formula & space group & case & theory & result & expt. \\
\hline
KAlTe$_{2}$ (potassium aluminum telluride) & No. 15 & - & r2SCAN+rVV10 & cell volume per atom 36 A^3/atom & - \\
HfBeGa & P63/mmc & - & r²SCAN & K$_{0}$ 136 GPa & - \\
K$_{2}$Cu$_{3}$Mn$_{3}$O$_{12}$ (potassium copper manganese oxide) & No. 3 & - & r2SCAN+U & cell volume per atom 14 A^3/atom & - \\
Li$_{4}$V$_{3}$O$_{8}$ (lithium vanadium oxide) & No. 1 & - & r2SCAN+U & maximum local magnetic moment 0.75 μB; magnetisation μ$_{0M}$ 0.09 T; min(E$_{non}$-FM) − E$_{FM}$ -18 meV per magnetic atom & - \\
LiH$_{6}$AsO$_{6}$ & No. 4 & - & r2SCAN+rVV10 & computed E$_{gap}$ 5.3 eV & - \\
Fe2OCl4 & C2/m & - & r2SCAN+rVV10 & maximum local magnetic moment 3.44 μB; magnetisation μ$_{0M}$ 0.00 T; min(E$_{non}$-FM) − E$_{FM}$ -258 meV per magnetic atom & - \\
TlCl & Cmcm & - & HSE06 & computed lowest direct bandgap 3.06 eV & TlCl (CsCl structure, Pm-3m): smallest direct gap = 3.41 eV (4.2 K, X6+ to X6-) \\
CaBeAsH & No. 156 & - & diffusion Monte Carlo on cohesion (with LDA's fixed nodes) & diffusion Monte Carlo cohesive energy 3.44 eV per atom & - \\
TaNF & No. 5 & - & r²SCAN & crystallographic density D$_{x}$ 8.81 g/cm3; decomposition energy (negative if stable) 115 meV atom⁻¹; crystal binding energy relative to isolated atoms 6.61 eV per atom; total DOS at the Fermi energy 0.11 per eV per atom & - \\
Sr$_{3}$MgCoO$_{6}$ (strontium magnesium cobalt oxide) & No. 63 & - & r2SCAN+U & net magnetic moment μ 0.0 μB/atom & - \\
Cs$_{7}$Ni$_{2}$Cl$_{11}$ (cesium nickel chloride) & No. 12 & - & r2SCAN+U & formation energy -1.9 eV per atom & - \\
KNaIrO$_{4}$ (potassium sodium iridium oxide) & No. 15 & - & r2SCAN+rVV10 & net magnetic moment μ 0.0 μB/atom & - \\
t-Na$_{3}$SbS$_{4}$ & - & - & r2SCAN+rVV10 & cell volume per atom 23 A^3/atom & volume = 23.39 Å³/atom (diffraction) \\
SrS·2H2O & P4mm & - & r²SCAN & computed lowest direct bandgap 4.27 eV & - \\
Hf$_{2}$SnS$_{5}$ (hafnium tin sulfide) & No. 156 & - & PBE & computed lowest direct bandgap 1.15 eV & - \\
intermetallic Hf$_{3}$Os$_{2}$Ir & No. 164 & - & r²SCAN & cell volume per atom 17 A^3/atom & - \\
MgIr$_{5}$Al$_{2}$B$_{2}$ (magnesium iridium aluminum boride) & No. 65 & - & r²SCAN & net magnetic moment μ 0.0 μB/atom & - \\
AgTe$_{3}$ (silver telluride) & No. 229 & - & r2SCAN+rVV10 & net magnetic moment μ 0.0 μB/atom & - \\
MnCuGe (manganese copper germanide) & No. 216 & - & PBE & net magnetic moment μ 1.3 μB/atom & - \\
CsC6(N3) & Cmcm & - & r2SCAN+rVV10 & net magnetic moment μ 0.0 μB/atom & - \\
Li$_{2}$TiCl$_{4}$ (lithium titanium chloride) & No. 74 & - & r2SCAN+U+rVV10 & cell volume per atom 20 A^3/atom & - \\
LuHSe & No. 187 & - & HSE06 & computed E$_{gap}$ 2.2 eV & - \\
KCrF$_{3}$ (potassium chromium fluoride) & No. 123 & - & r2SCAN+U & crystallographic density D$_{x}$ 3.39 g/cm3; decomposition energy (negative if stable) 72 meV atom⁻¹ & - \\
Rb$_{2}$MnBr$_{5}$ (rubidium manganese bromide) & No. 123 & transition: Néel & PBE force theorem, mean field & MFA Néel temperature from force-theorem J$_{ij}$ 386 K & - \\